DFT results

Task: estimate the SevenNet-l3i5 (machine-learned potential) result for NaLaHf2O6 (I-42m).
Answer: mean atomic volume 13.5 Å³/atom

Q: What does rVV10 give for WZrS2Te2 (P-6m2) ((0001)-plane biaxial strain: +1%)?
A: The mean atomic volume is 24.8 Å³/atom.

Q: What does PBE+U give for K2Pb2Cr2O7 (P-3)?
A: The mean atomic volume is 18.9 Å³/atom.

Task: estimate the GGA-PBEsol result for B27 TiSi ((100)-plane biaxial strain: +2%).
Answer: mean atomic volume 14.8 Å³/atom

Task: estimate the PBE+D3(BJ) result for TaW3Se8 (Pmm2) ((010)-plane biaxial strain: +1.5%).
Answer: mean atomic volume 20.7 Å³/atom

Q: What does r2SCAN+D3(BJ) give for HfSSe (P21/m) (remark: doubtful)?
A: The mean atomic volume is 23.8 Å³/atom.

Q: What does GGA-PBEsol give for SrTiO3 (P4mm)?
A: The mean atomic volume is 11.8 Å³/atom.
In the lab, SrTiO3 (Pm-3m) shows a volume of 11.91 Å³/atom (diffraction).

Q: What does PET-MAD-S 1.6 (machine-learned potential) give for Cd2ZnTe3 (Cm) (ε_[001] = +1%, uniaxial)?
A: The mean atomic volume is 33.0 Å³/atom.

Q: What does GGA-PBEsol give for Sn3Sb2 (Pn-3m) (-1% biaxial strain in the (001) plane)?
A: The mean atomic volume is 35.1 Å³/atom.

Task: estimate the r²SCAN result for Hf2WMoN4 (C2/m).
Answer: mean atomic volume 10.9 Å³/atom

Q: What does PET-OMAD-S (machine-learned potential) give for NiAuMg2 (P4/mmm) ((110)-plane biaxial strain: +0.5%) (remark: doubtful: it relaxed to a cell whose proportions differ from the given one's by over 8%)?
A: The mean atomic volume is 15.5 Å³/atom.

Task: estimate the r²SCAN result for Y6InAlN8 (C2/m) (+0.75% uniaxial strain along [100]).
Answer: mean atomic volume 13.7 Å³/atom

Task: estimate the r²SCAN result for KNaSe (F-43m).
Answer: mean atomic volume 32.4 Å³/atom
As measured, KNaSe (Pnma) has a volume of 28.00 Å³/atom (diffraction).

Task: estimate the GGA-PBEsol result for Hf2N2S (Immm).
Answer: mean atomic volume 16.2 Å³/atom

Task: estimate the GGA-PBEsol result for As3N5 (Imm2) ((100)-plane biaxial strain: -2.4%).
Answer: mean atomic volume 10.9 Å³/atom

Q: What does PET-OMat-S (machine-learned potential) give for HfZr2O6 (Immm) (at 4 GPa)?
A: The mean atomic volume is 10.9 Å³/atom.